silver phosphate [Pnma] / DFT-LDA (remark: doubtful: it includes the strain energy of another functional's geometry) / formation enthalpy -1.24 eV/atom [lab value: Ag3PO4 (P-43n): formation enthalpy = -988.31 kJ/mol]
ZnPtAg3 [Cm] / HSEsol / average DOS within approximately ±0.4 eV of the Fermi level 0.258 states/eV per atom
Si [Ia-3] / DFT (PBEsol) / density 2.583 g/cm^3 / mean nearest-neighbour distance 2.343 Å / lattice parameter a 6.611 Å / ⟨d⟩ from the Si site to its 4 NNs 2.367 Å [lab value: density = 2.559 g/cm³ (Si-III (gamma), cubic, metastable, after pressure release), a = 6.636 Å (powder)]
Zr2Ti5C3N4 [R3m], -1.2% biaxial strain in the (0001) plane / r2SCAN meta-GGA / atomic volume 10.4 Å^3/atom
AuSn2Sb3 [Cc] / DFT (PBEsol) / computed electronic band gap 0.00 eV
Co5Al4Si [P4/mmm] / PET-OMat-S (machine-learned potential) (remark: without LO-TO splitting) / highest optical phonon frequency at Γ 391 1/cm
LaSrZn2Sn2 [P-3m1] / r2SCAN meta-GGA / average DOS within approximately ±0.2 eV of the Fermi level 0.360 states/eV per atom
SnPt2S3Se3 [P3m1], -2.4% biaxial strain in the (0001) plane, other dimensions held / r²SCAN+D3(BJ) / harmonic average of the effective mass of holes over crystal directions 1.309 m0 / total energy per atom referenced to zero strain 17.67 meV per atom / ⟨σ∥⟩ (tension positive) -5.822 GPa
Hf2FeGe [Cmcm] / r2SCAN meta-GGA / average DOS within approximately ±0.2 eV of the Fermi level 0.450 states/eV per atom / DOS spin polarization near EF -0.89 % / maximum site-projected spin moment 1.490 μB
Sc2AuGa3 [P3m1], +5.4% shear strain between [0001] and [11-20] / r2SCAN meta-GGA / average DOS within approximately ±0.2 eV of the Fermi level 0.232 states/eV per atom / total energy per atom referenced to zero strain 11.54 meV per atom / τ 3.722 GPa
MoFeGaC [P-3m1] / DFT (PBEsol) (remark: without LO-TO splitting) / highest optical phonon frequency at Γ 683 1/cm
C2N4O4S3 [C2/c], -2% biaxial strain in the (001) plane / HSE06+D3 / longest N–neighbour distance in the first coordination sphere 1.563 Å / lattice strain Δd/d0 of the (001) planes 1.212 %
VAlF5 [Immm] / r2SCAN meta-GGA / net spin moment 0.43 μ_B/atom
B6NP5 [Pmm2], +3% biaxial strain in the (001) plane / PET-MAD-S 1.6 (machine-learned potential) / atomic volume 11.2 Å^3/atom
AgLi2IrH6 [P-3m1] / HSE06 hybrid DFT / atomic volume 10.8 Å^3/atom
WSnPtS6 [P3m1] / revTPSS (remark: doubtful: it includes the strain energy of another functional's geometry) / formation enthalpy -0.35 eV/atom